Simulation summary

Task: estimate the EV93 result for Cd₅S₃SeTe in Imm2, no. 44.
Answer: electron effective mass 0.15 m_0

Q: What does LDA (VWN) give for Mo₃Ta₅ in Pmm2, no. 25?
A: The DOS near EF (about ±0.2 eV) is 0.822 states/eV per atom.

Q: What does TPSSh give for Se₂Sn in R3̄m, no. 166?
A: The calculated Eg^dir is 1.165 eV.
Experiment gives Se2Sn (P-3m1) a smallest direct gap of 1.62 eV (optical measurement).

Q: What does LDA (VWN) give for Mo2CrS2Se4 in P3m1 (-2% biaxial strain in the (0001) plane) (remark: not the ground state; doubtful: the gap is so narrow that the bands may be crossed or inverted)?
A: The calculated Eg^dir is 0.049 eV.

Q: What does GAM give for AsCaCdH in P6₃mc, no. 186 (+1.5% uniaxial strain along [11-20], other dimensions held) (remark: doubtful)?
A: The εs is 24.9.

Q: What does PBEsol+D3(BJ) give for Ag₂Cu₂LaLuZn₆ in Imm2, no. 44?
A: The DOS near EF (about ±0.4 eV) is 0.469 states/eV per atom.

Task: estimate the PET-MAD-S 1.6 (machine-learned potential) result for La2Zn3Ge in Pmm2.
Answer: min. optical phonon freq. at Γ (imag. as negative) 61.71 cm-1

Q: What does PBEsol give for Al₃InO₆ in R3̄, no. 148 (remark: doubtful)?
A: The κL,c(300 K) is 8.125 W m⁻¹ K⁻¹.